We ran r²SCAN on FeB (I41/amd) and found that its enthalpy of formation is -0.3 eV per atom. In the lab, FeB (orthorhombic, Pnma) shows a formation enthalpy of -71.1 kJ/mol (298.15 K).

When K6Li4Ba5Mg5H30 (I-4) is calculated with r²SCAN, the computed bandgap is 2.8 eV.

We ran HSE on MgSeO4·2H2O (R3) and found that its computed bandgap is 6.0 eV.

We ran HSE on TiO(SO4) (Pnma) and found that its enthalpy of formation is -2.2 eV per atom. When TiO(SO4) (phase not stated) is measured, the formation enthalpy is -1637 kJ/mol (298 K).

When Cs4TaAsS3 (P21) is calculated with HSE06+D3, the enthalpy of formation is -1.2 eV per atom.

When Hf3TiGe7TcF32 (Cm) is calculated with r2SCAN+rVV10, the mass density is 4.57 g/cm3 and the energy above the lowest-energy combination of other phases is 110 meV per atom.

We ran r²SCAN on Ti4Ge3Si (014) (P21/m) and found that its work function is 4.4 eV.

When Hg4BeSe5 (132) (I-4) is calculated with r²SCAN, the surface energy σ is 0.2 J/m².

When BaYbS2 (R-3m) is calculated with r2SCAN+rVV10 (remark: the magnetic order is undecided), the magnetic moment is 0.0 Bohr magnetons per atom.

When Mo2N3 (P63/mcm) is calculated with r²SCAN, the enthalpy of formation is -0.4 eV per atom.

When Li on Be's site in Be2C (Fm-3m) is calculated with a hydrogen-like model (on r2SCAN+rVV10's band mass) (remark: a hydrogen-like estimate), the acceptor ionisation energy (EA − EV) is 0.05 eV and the trap depth of the deepest defect level, relative to the nearest band edge is 0.05 eV.

We ran r²SCAN on InNbO3 (Pm-3m) and found that its magnetic moment is 0.0 Bohr magnetons per atom.

We ran r2SCAN+rVV10 on Ca2SnTe3 (P-3m1) and found that its enthalpy of formation is -1.3 eV per atom.

When BiAl3Te6 (C2/m) is calculated with r2SCAN+rVV10, the mass density is 5.30 g/cm3 and the cohesive energy is 3.29 eV per atom.

When VMoC2 (P63/mmc) is calculated with r²SCAN, the V/N is 10 Å³ per atom.

When Tl3HgCdTa3O14 (C2/c) is calculated with GGA-PBEsol, the mass density is 9.73 g/cm3 and the energy above the lowest-energy combination of other phases is 5 meV per atom.

We ran r2SCAN+rVV10 on zinc-blende beryllium sulphide (110) (F-43m) and found that its valence band maximum below the vacuum level is 6.7 eV.

We ran r2SCANh on Be15In2Ge15N32 (P1) and found that its V/N is 9 Å³ per atom.

When Zr5Nb3N8 (Im-3m) is calculated with r²SCAN, the shear modulus of elasticity is 144 GPa and the E-modulus is 370 GPa.

We ran r2SCAN+rVV10 on Li3AuO (Pm-3m) and found that its shear modulus of elasticity is 38 GPa and its E-modulus is 94 GPa.

We ran r²SCAN on Ho2ScOsB8 (Pmc21) (remark: 4f moments left out) and found that its magnetic moment is 0.0 Bohr magnetons per atom.

When CaAg5BeAl5Te12 (C2) is calculated with HSEsol, the enthalpy of formation is -0.5 eV per atom.

When Cs2BaCaH6 (Fm-3m) is calculated with r²SCAN, the computed direct band gap is 3.04 eV.

We ran rev-vdW-DF2 on orthorhombic GeS (Pnma) and found that its computed direct band gap is 0.65 eV. Experimentally, GeS (Pnma) has a smallest direct gap of 1.59 eV (single crystal, 295 K, photoreflectance).

We ran r²SCAN on TaMnGa4Al2 (P-4m2) and found that its mass density is 7.78 g/cm3, its energy above the lowest-energy combination of other phases is 64 meV per atom, its cohesive energy is 3.90 eV per atom and its Fermi-level density of states is 0.23 per eV per atom.

We ran r2SCAN+rVV10 on Cu2MgGeSe4 (I-4) and found that its magnetic moment is 0.0 Bohr magnetons per atom.

We ran r²SCAN on Zr11N12 (0001) (P-3m1) and found that its work function is 5.7 eV.

When Ba6SrCuSn8O24 (Amm2) is calculated with GGA-PBEsol, the enthalpy of formation is -2.1 eV per atom.

When Al3F11 (C2/c) is calculated with r²SCAN, the enthalpy of formation is -3.3 eV per atom.

We ran r2SCAN+U, with HSE06's ε∞ on NiHf(BO3)2 (R-3) and found that its highest Γ-point phonon frequency including LO–TO splitting is 1396 cm⁻¹.

We ran r²SCAN on PdBi2 (110) (Pnnm) and found that its work function is 4.0 eV.

We ran r²SCAN on Mn4Fe3Ga2 (010) (P-1) and found that its surface energy σ is 1.6 J/m².